DFT results

HSE06 run on Ba2CaB6O12 (R-3c) finished: calculated band gap = 6.77 eV [experiment: Ba2CaB6O12 (R-3): optical gap = 6.97 eV (single crystal, UV transmission cutoff)]